Computed values

crystal	symmetry	case	theory	result	observed
Cd<sub>3</sub>HgS<sub>4</sub>	Amm2	+0.75% biaxial strain in the (010) plane	mBJ	theoretical E<sub>g</sub>^dir 2.037 eV	-
Br<sub>3</sub>HSn	P6<sub>3</sub>	-	revM06	theoretical E<sub>g</sub>^dir 6.209 eV	-
Zn2TaN3	C2/m	-	hybrid DFT (HSE06)	theoretical E<sub>g</sub>^dir 2.079 eV	-
chalcopyrite cadmium silicon arsenide	-	-	DFT (r2SCAN)	theoretical E<sub>g</sub>^dir 1.083 eV	band gap 1.6 eV
Na<sub>4</sub>NiPtSe<sub>4</sub>	Cm	-	evGW0@PBEsol	theoretical E<sub>g</sub>^dir 1.669 eV	-
indium monosulfide	Pnnm	-	DD-RSH-CAM	theoretical E<sub>g</sub>^dir 2.784 eV	smallest direct gap 2.58 eV (orthorhombic, single crystal, 10 K, optical absorption)
BiBrHI	P3m1	-	HSE06+D3(BJ)	theoretical E<sub>g</sub>^dir 1.555 eV	-
Cl<sub>2</sub>HY	P6<sub>3</sub>/mmc	+1% uniaxial strain along [1-100], other dimensions held	r²SCAN+D3(BJ)	theoretical E<sub>g</sub>^dir 4.651 eV	-
HfS<sub>3</sub>Se<sub>5</sub>Sn<sub>3</sub>	P3m1	+2% biaxial strain in the (0001) plane	r²SCANh	theoretical E<sub>g</sub>^dir 1.933 eV; median optical excitation energy 5.397 eV	-
Ge<sub>2</sub>SbScTe<sub>5</sub>	P3m1	+1% biaxial strain in the (0001) plane	GLLB-SC	theoretical E<sub>g</sub>^dir 0.787 eV	-
RbAuS2	Cmcm	-	DFT (LDA)	theoretical E<sub>g</sub>^dir 1.241 eV	-
Al<sub>2</sub>As<sub>3</sub>Ga	P3m1	+2.4% biaxial strain in the (0001) plane	TPSSh	theoretical E<sub>g</sub>^dir 1.491 eV	-